Task: estimate the HSE06@PBE result for zincblende SiSn.
Answer: calculated smallest valence-to-conduction band gap at the same k-point 1.330 eV

Q: What does HSEsol give for the (010) surface of marcasite-type FeSe2 (Pnnm) (14.5 Å film) (remark: doubtful)?
A: The calculated smallest valence-to-conduction band gap at the same k-point is 1.270 eV.

Q: What does GGA-PBE give for ZrCoBi (F-43m)?
A: The calculated smallest valence-to-conduction band gap at the same k-point is 1.749 eV.

Measurements on CdSiAs2 (chalcopyrite, I-42d) find a band gap of 1.52 eV (300 K, direct, undoped).
Q: What does LDA give for a (112̄0)-oriented surface of CdSiAs₂ (R3m, no. 160) (8.3 Å film)?
A: The calculated smallest valence-to-conduction band gap at the same k-point is 0.510 eV.

In experiments on bulk GaAs0.2Sb0.8 (alloy, F-43m), the band gap is 0.68 eV (polycrystal, 300 K, optical).
Task: estimate the GGA-PBE result for the (100) surface of Ga5AsSb4 (Imm2) (8.7 Å film).
Answer: calculated smallest valence-to-conduction band gap at the same k-point 0.801 eV

Task: estimate the HSE06@PBE result for a sheet of 3R-MoS₂ (3 layers).
Answer: calculated smallest valence-to-conduction band gap at the same k-point 2.086 eV

When Al0.2Ga0.8As (alloy, F-43m) is measured, the band gap is 1.7 eV (film, host layers of quantum well solar cell).
Q: What does GGA-PBEsol give for AlGa₄As₅ (Imm2, no. 44)?
A: The calculated smallest valence-to-conduction band gap at the same k-point is 0.660 eV.

In the lab, bulk Si (Fd-3m) shows a smallest direct gap of 3.5 eV (single crystal, approximate).
Task: estimate the PW91 result for a (101̄1)-oriented surface of hexagonal diamond Si (P6₃/mmc, no. 194) (10.3 Å film, hydrogen-capped).
Answer: calculated smallest valence-to-conduction band gap at the same k-point 1.168 eV

Q: What does AM05 give for a (112̄0)-oriented surface of Si₂GeSn (P3m1, no. 156) (4.1 Å film, hydrogen-capped)?
A: The calculated smallest valence-to-conduction band gap at the same k-point is 2.771 eV.

Task: estimate the LDA result for a (110)-oriented surface of NbP (I4₁md, no. 109) (14.2 Å film) (remark: doubtful: the gap is so narrow that the bands may be crossed or inverted).
Answer: calculated smallest valence-to-conduction band gap at the same k-point 0.129 eV

Task: estimate the GGA-PBEsol result for a (112̄0)-oriented surface of AlIn₂Sb₂As (P3m1, no. 156) (4.4 Å film).
Answer: calculated smallest valence-to-conduction band gap at the same k-point 1.459 eV

Task: estimate the HSE result for BiSbSeTe₂ (R3m, no. 160) (remark: doubtful: the step to a band edge, which was taken from another method's bands, may not hold here).
Answer: calculated smallest valence-to-conduction band gap at the same k-point 0.204 eV

Task: estimate the HSE06@PBE result for wurtzite SiGe (P6₃mc, no. 186).
Answer: calculated smallest valence-to-conduction band gap at the same k-point 0.935 eV

Experimentally, BiTeCl (P63mc) has a band gap of 0.77 eV (an absorption edge that doping may raise slightly, at 5 K, by infrared transmission, on thin flakes).
Q: What does LDA give for a sheet of BiTeCl (P6₃mc, no. 186) (3 layers)?
A: The calculated smallest valence-to-conduction band gap at the same k-point is 0.377 eV.

Task: estimate the PBE+D4 result for ZnCdO₂ (P3m1, no. 156) (remark: doubtful: the gap is so narrow that the bands may be crossed or inverted).
Answer: calculated smallest valence-to-conduction band gap at the same k-point 0.031 eV

Task: estimate the LDA result for the (110) surface of NaAlAsI (Fmmm) (5.9 Å film).
Answer: calculated smallest valence-to-conduction band gap at the same k-point 0.739 eV

Task: estimate the HSE result for Sc2Ge2Se5 (P-3m1).
Answer: calculated smallest valence-to-conduction band gap at the same k-point 1.198 eV

Q: What does HSE06@PBE give for AlIn₂As₃ (I4̄m2, no. 119)?
A: The calculated smallest valence-to-conduction band gap at the same k-point is 0.971 eV.

Experimentally, bulk GeO2 (rutile, P42/mnm) has a band gap of 4.68 eV.
Task: estimate the HSE result for a (100)-oriented surface of rutile GeO₂ (P4₂/mnm, no. 136) (9.0 Å film).
Answer: calculated smallest valence-to-conduction band gap at the same k-point 3.701 eV

Task: estimate the HSE06@PBE result for a (010)-oriented surface of Zn₂CdSSe₂ (Cm, no. 8) (6.1 Å film).
Answer: calculated smallest valence-to-conduction band gap at the same k-point 2.739 eV

Q: What does HSE06@PBE give for SnPtS2Se2 (Pm)?
A: The calculated smallest valence-to-conduction band gap at the same k-point is 1.036 eV.

Task: estimate the LDA result for Hf2ZrS6 (R-3).
Answer: calculated smallest valence-to-conduction band gap at the same k-point 1.350 eV

Task: estimate the LDA result for a (100)-oriented surface of Zn₂MgTe₃ (Imm2, no. 44) (4.4 Å film).
Answer: calculated smallest valence-to-conduction band gap at the same k-point 2.459 eV

Measurements on bulk C (diamond, Fd-3m) find a smallest direct gap of 7.02 eV (single crystal, 295 K, reflectance).
Q: What does HSE06@PBE give for the (10-11) surface of C (R-3) (4.0 Å film, hydrogen-capped)?
A: The calculated smallest valence-to-conduction band gap at the same k-point is 5.276 eV.